Calculated properties

1. tetragonal Cd2InVAs4 [I-4, #82]: GGA-PBE computed bandgap energy 0.00 eV
2. trigonal MgSiN2 [P3m1, #156]: mBJ computed bandgap energy 2.33 eV; vs measured: MgSiN2 (Pna21): band gap = 5.6 eV (X-ray emission and absorption)
3. tetragonal BaSrTi2O6 [P4/mmm, #123], under uniaxial strain of -1.2% in the [100] direction: HSE computed bandgap energy 3.21 eV; vs measured: Ba0.5Sr0.5TiO3 (alloy, Pm-3m): optical gap = 3.05 eV (film, spin-coated at 5500 rpm on Si, annealed at 850 C, Tauc plot from reflectance)
4. monoclinic LuVMo2 [P2/m, #10]: r²SCAN computed bandgap energy 0.00 eV
5. Ga3AlO6 [R3], +3% biaxial strain in the (0001) plane: GLLB-SC computed bandgap energy 4.53 eV; vs measured: Al0.5Ga1.5O3 (alloy, monoclinic beta, C2/m): band gap = 5.15 eV (film, XPS energy loss onset)
6. hexagonal ScN [P63/mmc, #194], (0001) biaxial strain, ε = +0.75%: GW (G0W0@PBE) computed bandgap energy 1.60 eV; vs measured: unstrained ScN (Fm-3m): band gap = 0.9 eV
7. NaAg2PS4 [P-42c]: HSE06@PBE computed bandgap energy 2.58 eV
8. NaCl-type SnSb, (001) biaxial strain, ε = +1.6%: GGA-PBEsol computed bandgap energy 0.00 eV; vs measured: unstrained SnSb (alloy, R-3m): band gap = 0 eV (metallic, no gap)
9. tetragonal SnZnO2 [P4mm, #99], at p = 4 GPa: revTPSS computed bandgap energy 0.91 eV
10. trigonal AlGa3N4 [P3m1, #156], under uniaxial strain of -1.5% in the [11-20] direction: GGA-PBEsol computed bandgap energy 2.24 eV; vs measured: Al0.25Ga0.75N (alloy): optical gap = 4.2 eV (film, nanostructure, 10 K, approximate absorption edge, waveguide layer in GaN quantum dot heterostructure, photoluminescence excitation)
11. MoSTe, free-standing 2D crystal, +1% in-plane biaxial strain: HSE06@PBE computed bandgap energy 1.43 eV
12. monoclinic BaSrP4O12 [P2/m, #10]: optB88-vdW computed bandgap energy 5.09 eV
13. Pb2TiSnO6 [Pmm2], +0.75% biaxial strain in the (001) plane: HSE computed bandgap energy 3.40 eV
14. tetragonal SnSiTe [P4/nmm, #129], (001) biaxial strain, ε = +0.8%: r²SCAN+rVV10 computed bandgap energy 0.00 eV
15. V3Ge [Pm-3m], on the lattice of Nb3Ge: LDA computed bandgap energy 0.00 eV; vs measured: unstrained V3Ge (Pm-3n): band gap = 0 eV (a metal, no gap)
16. monoclinic Pb3SnO4 [Pm, #6], +2% equibiaxial strain in (001), other strain components zero: r²SCAN+rVV10 computed bandgap energy 1.94 eV
17. β-Ge3N4: HSE computed bandgap energy 3.24 eV
18. HgP4 [P41212]: HSE06@PBE computed bandgap energy 0.94 eV
19. Sc2TaNbRu4Si4 [Pm], +2.25% shear strain between [001] and [100]: SCAN computed bandgap energy 0.00 eV
20. rhombohedral Sb2S3 [R-3m, #166]: GW (G0W0@PBEsol) computed bandgap energy 0.39 eV; vs measured: Sb2S3 (orthorhombic stibnite, Pnma): band gap = 1.7 eV (single crystal, optical absorption)
21. tetragonal PbSnO3 [P4mm, #99]: GGA-PBE (remark: doubtful) computed bandgap energy 0.98 eV; vs measured: PbSnO3 (Fd-3m): band gap = 2.8 eV (powder, UV-vis diffuse reflectance)
22. monoclinic TaVO5 [P21/m, #11], lattice fixed to that of TaNbO5: GGA-PBE computed bandgap energy 1.05 eV
23. orthorhombic CaZnCd2F8 [Immm, #71]: HSE06@PBE computed bandgap energy 5.72 eV
24. monoclinic Ru2CoNiSi8 [Cm, #8], -3% [001] uniaxial strain, lateral dimensions fixed: r²SCAN computed bandgap energy 0.00 eV